At the RPBE level, rock-salt lithium chloride (under 3 GPa) shows a calculated lowest direct bandgap of 7.136 eV. In experiments on LiCl (Fm-3m) at ambient pressure, the band gap is 9.4 eV. At the GW (G0W0@PBE) level, LaLuO3 [P3m1] (at 16 GPa) (remark: doubtful: the result may have an error that comes from the set-up or the analysis) shows a calculated lowest direct bandgap of 4.814 eV. In experiments on LaLuO3 (Pnma), the optical gap is 5.6 eV (at an unstated temperature, on a single crystal). According to HSE06@PBE, ZnCdTe2 [P3m1] ((0001) in-plane biaxial strain of -0.75%) has a calculated lowest direct bandgap of 1.357 eV. At the rev-vdW-DF2 level, Mg3CdO4 [Pm-3m] (-1% biaxial strain in the (110) plane) shows a calculated lowest direct bandgap of 3.131 eV. According to LDA, hafnium titanate [I4_1md] ((001) in-plane biaxial strain of +0.75%) has a calculated lowest direct bandgap of 2.521 eV. According to GW (G0W0@PBE), GaInP2 [P3m1] has a calculated lowest direct bandgap of 1.380 eV. Experimentally, Ga0.5In0.5P (alloy, F-43m) has a band gap of 1.9 eV (298 K, direct, random alloy (disordered Ga/In)). According to GFN1-xTB (tight binding), GeSi7C8 [R3m] (-3% axial strain along [0001] at fixed cross-section) has a calculated lowest direct bandgap of 2.890 eV. According to HSE06, Mo3WS8 [Pmm2] has a calculated lowest direct bandgap of 2.038 eV. According to HSE06, NaBiTi2O6 [P4mm] has a calculated lowest direct bandgap of 4.128 eV. Experimentally, Na0.5Bi0.5TiO3 (alloy, R3c) has an optical gap of 3.03 eV (ceramic, UV-visible). At the PBE0 level, germanium nitride [I-43d] shows a calculated lowest direct bandgap of 3.724 eV. According to GLLB-SC, ZrHfSr2O6 [I4/m] (-1.5% biaxial strain parallel to (001), zero out-of-plane strain) has a calculated lowest direct bandgap of 7.055 eV. According to GW (G0W0@PBE), matlockite-type bismuth oxyiodide has a calculated lowest direct bandgap of 2.676 eV. Experimentally, BiOI (P4/nmm) has a smallest direct gap of 1.94 eV (298 K, optical absorption). According to GW (G0W0@PBE), B3 aluminum phosphide (uniaxial strain ε = +3% along [001]) has a calculated lowest direct bandgap of 3.971 eV. Experimentally, unstrained AlP (F-43m) has a smallest direct gap of 3.62 eV. According to PBE, LaSrAgTeO6 [F-43m] (remark: doubtful: the gap is so narrow that the bands may be crossed or inverted) has a calculated lowest direct bandgap of 0.093 eV. At the HSE06@PBE level, β-silicon nitride (uniaxial strain ε = -1.6% along [0001]) shows a calculated lowest direct bandgap of 6.195 eV. In experiments on unstrained Si3N4 (Fd-3m), the band gap is 5.05 eV. According to HSE06@PBE, mercuric chloride [I-42d] has a calculated lowest direct bandgap of 3.408 eV. Experimentally, HgCl2 (Pnma) has a band gap of 4.4 eV. At the HSE06@PBE level, LiI [Fm-3m] (-2% biaxial strain in the (001) plane) shows a calculated lowest direct bandgap of 5.534 eV. When unstrained LiI (Fm-3m) is measured, the band gap is 5.9 eV. At the PBE level, Cu7InO4 [C2/m] (+2.25% biaxial strain parallel to (001), zero out-of-plane strain) shows a calculated lowest direct bandgap of 0.696 eV. According to HSE06, Ba2YPaO6 [Fm-3m] (at 5 GPa) has a calculated lowest direct bandgap of 5.685 eV. At the HSEsol level, GeSiO4 [Cmmm] shows a calculated lowest direct bandgap of 4.646 eV. According to HSE06@PBE, Ga3PAs2 [P3m1] (uniaxial strain ε = -1% along [1-100]) has a calculated lowest direct bandgap of 1.452 eV. At the vdW-DF2 level, Si2GeO6 [C2] shows a calculated lowest direct bandgap of 4.071 eV. According to HSE03, BiSbTe3 [R3m] (sheared by +3% between the [11-20] and [1-100] axes) has a calculated lowest direct bandgap of 0.209 eV. According to HSE06@PBE, Sn5O6 [P2_1/c] (uniaxial strain ε = +2% along [001]) has a calculated lowest direct bandgap of 2.349 eV. According to PBE0@PBE, CdZnSe2 [P3m1] has a calculated lowest direct bandgap of 2.344 eV. When CdZnSe2 (alloy, F-43m) is measured, the band gap is 2.1 eV (experimental value quoted from Adachi's 2009 compilation). At the LDA level, LiICl2 [R-3m] shows a calculated lowest direct bandgap of 1.905 eV. At the PBEsol level, SrTiO3 [Amm2] (+0.8% uniaxial strain along [100]) (remark: doubtful: the cell may not be fully relaxed) shows a calculated lowest direct bandgap of 2.216 eV. Measurements on unstrained SrTiO3 (cubic perovskite, Pm-3m) find a smallest direct gap of 3.75 eV (Γ-Γ). According to HSE06, copper indium sulfide [P6_3/mmc] has a calculated lowest direct bandgap of 2.126 eV. Experiment gives CuInS2 (chalcopyrite, I-42d) a band gap of 1.53 eV (single crystal, 300 K, spectroscopic ellipsometry). At the HSE06@PBE level, an atomically thin sheet of Sn2S3Se shows a calculated lowest direct bandgap of 1.053 eV. According to HSE06@PBE, an atomically thin sheet of Mo2S3Se has a calculated lowest direct bandgap of 2.066 eV. At the HSE06@PBE level, Zr3Si3N8 [R3] (+1.6% axial strain along [0001] at fixed cross-section) shows a calculated lowest direct bandgap of 3.763 eV. At the B3LYP level, lead metaantimonate [R-3m] shows a calculated lowest direct bandgap of 3.789 eV.